DFT results

With DD-RSH-CAM, we obtain for alpha-lithia a calculated energy gap of 8.91 eV. As measured, it has an optical gap of 6.6 eV (optical absorption).
With evGW0@r2SCAN, we obtain for SrBi2O4 (space group No. 166) ([11-20] axis strained uniaxially by +4.5%) a calculated E_g^dir of 3.584 eV.
Calculations on ZrVSe2Te2 (space group No. 10) with r2SCAN+rVV10 yield a minimum optical phonon frequency ω_min at the Γ point (imaginary modes negative) of 81.26 cm-1.
With LDA, we obtain for ordered In2.5Ga0.5S4 (space group No. 82) ([110] axis strained uniaxially by +1%) a density of states within about 0.4 eV of the Fermi energy of 0.258 states/eV per atom.